| Formula | Space group | System | Method | Remark | Result | expt. |
|---|---|---|---|---|---|---|
| BaMg2PtAu | I4mm | - | MACE-MPA-0 (machine-learned potential) | - | lowest zone-centre optic mode frequency (negative when imaginary) 66.91 cm^-1 | - |
| wurtzite-stannite CZSiS | - | - | DFT-r2SCAN | - | cell volume per atom 17.9 A^3/atom | volume = 18.26 Å³/atom (296 K, diffraction) |
| tetragonal Sr$_{2}$RuAuSi$_{2}$ | No. 115 | - | PET-MAD-S 1.6 (machine-learned potential) | doubtful: it relaxed to a cell whose proportions differ from the given one's by over 8% | polycrystalline shear modulus in the Voigt-Reuss-Hill approximation 24.97 GPa; VRH-averaged elastic modulus E 59.56 GPa; elastic stiffness coefficient c$_{11}$ 113.8 GPa; elastic stiffness coefficient c$_{12}$ 26.07 GPa; elastic stiffness coefficient c$_{13}$ 29.45 GPa; elastic stiffness coefficient c$_{33}$ 20.57 GPa | - |
| half-Heusler ZrRhBi | - | (001)-plane biaxial strain: -1% | TASK | - | calculated bandgap 1.23 eV | - |
| Hf4ZnP | I422 | - | DFT-PBEsol | without LO-TO splitting | highest optical phonon frequency at Γ 288 cm^-1 | - |
| monoclinic K$_{3}$Sc$_{3}$Se$_{2}$STe$_{3}$ | No. 8 | ε_[100] = +0.8%, uniaxial | DFT-PBEsol | doubtful | static dielectric constant 16.4 | - |
| Pt2SeS | Fmmm | - | optB88-vdW | - | ΔH$_{f}$ -0.32 eV/atom | - |
| CuSn2 | Fm-3m | on the lattice of PdSn2 | DFT-PBEsol | - | isotropically averaged Drude plasma energy 8.779 eV; ρ$_{0λ}$ averaged over transport directions 8.267 10⁻¹⁶ Ω m² | - |
| Y3ScO6 | R-3 | +2% uniaxial strain along [11-20] | r2SCAN+D3(BJ) | without LO-TO splitting | highest optical phonon frequency at Γ 633 cm^-1 | - |
| orthorhombic ScIrGa$_{2}$ | No. 63 | ε_[010] = -1.5%, uniaxial | DFT-HSE06 | - | calculated bandgap 0.00 eV | - |
| tetragonal Cs$_{2}$K$_{2}$OAt$_{2}$ | No. 139 | - | SG4 | - | cell volume per atom 41.9 A^3/atom | - |
| cubic TaRhGe | No. 216 | - | MS-PBEl | - | effective mass of electrons 0.25 m0 | - |
| orthorhombic Sc$_{3}$GaN$_{4}$ | No. 47 | - | DFT-r2SCAN | - | bulk elastic modulus 214 GPa | - |
| MgTaIr2 | I4/mmm | - | DFT-r2SCAN | - | product of resistivity and electron mean free path in the ab plane 161.5 10⁻¹⁶ Ω m²; bulk resistivity × MFP, c direction 5.795 10⁻¹⁶ Ω m² | - |
| AgBF4 | Cmcm | - | r2SCAN+D3(BJ)-ATM | doubtful | directional harmonic mean hole mass ⟨1/m$_{h}$*⟩⁻¹ 5.039 m0 | - |
| tetragonal GdIr$_{2}$Ga$_{2}$ | No. 139 | under uniaxial strain of +2% in the [001] direction, other dimensions fixed | DFT-HSE06 | - | DOS within ~0.2 eV of E$_{F}$ 0.393 states/eV per atom; spin polarisation in the vicinity of the Fermi level -9.87 %; maximum local spin moment 7.147 μ_B; E$_{strained}$ − E$_{unstrained}$ 4.701 meV/atom; uniaxial stress (+ tensile, − compressive) 4.123 GPa | - |